Computed values

1. Bi (I41/amd): PBE mean atomic volume 34 Å³ per atom [experiment: Bi (R-3m): volume 35.38 Å³/atom (diffraction)]
2. chalcopyrite AlCuS2, +1% uniaxial strain along [100]: SevenNet-l3i5 (machine-learned potential) mean atomic volume 19 Å³ per atom [experiment: unstrained AlCuS2 (I-42d): volume 18.57 Å³/atom (diffraction)]